Simulation summary

| formula | symmetry | case | method | PBE-optimized volume [Å³ per atom] | ΔEf (PBE) [eV per atom] | observed |
|---|---|---|---|---|---|---|
| TaNbB4 | Pmmm | compare: mixture | DFT-PBE | 9.25 | -0.696 | - |
| Cu2Pd2SnZn3 | R-3m | compare: mixture | DFT-PBE | 14.96 | -0.262 | - |
| LaPt3 | Pm-3m | compare: elements | DFT-PBE | 19.00 | -0.825 | volume = 16.91 Å³/atom (diffraction) |
| Ag4Sb2Sr | R-3m | compare: mixture | DFT-PBE | 23.93 | -0.313 | volume = 23.19 Å³/atom (295 K, diffraction) |